Computed values

Task: estimate the PBE+U result for monoclinic K3NdV2O8 (P21/m, No. 11).
Answer: cell volume per atom 16.7 Å³/atom

Q: What does r²SCAN give for a free-standing 2D crystal of ZnPbCl6?
A: The ionization potential (IP) is 8.33 eV.

Task: estimate the GGA-PBEsol result for Al4P3As (R3m).
Answer: hole conductivity effective mass (directional harmonic mean) 0.334 m_0, G_VRH 44.13 GPa, E_VRH 112.5 GPa, c11 150.7 GPa and c12 53.88 GPa

Q: What does PET-OMAD-S (machine-learned potential) give for trigonal Mg3S2Te (P3m1, No. 156)?
A: The lowest q = 0 optical phonon frequency ν_opt (minus sign if imaginary) is 44.18 cm-1.

Task: estimate the DFT-LDA result for cubic Y2MnFeO6 (Fm-3m, No. 225) (on the lattice of La2MnFeO6).
Answer: density of states N(E) averaged over approximately E_F ± 0.2 eV 0.266 states/eV per atom, spin polarisation in the vicinity of the Fermi level -98.04 % and highest spin magnetic moment among all atomic sites 3.529 μ_B

Task: estimate the GGA-PBE result for zinc-blende CdSe.
Answer: cell volume per atom 29.8 Å³/atom
Measurements on CdSe (P63mc) find a volume of 28.05 Å³/atom (diffraction).

Task: estimate the GGA-PBE result for cubic perovskite YAlO3 (Pm-3m, No. 221).
Answer: cell volume per atom 10.3 Å³/atom
In experiments on YAlO3 (P63/mmc), the volume is 12.34 Å³/atom (diffraction).

Task: estimate the GGA-PBEsol result for orthorhombic Cu3Mn (Pmmm, No. 47) (remark: not the ground state).
Answer: mass per unit volume 8.543 g cm⁻³, mean NN distance 2.539 angstrom, lattice constant a 2.602 angstrom, lattice parameter b 3.515 angstrom, lattice constant c 5.220 angstrom and avg. NN distance at the Mn site (12 neighbors) 2.577 angstrom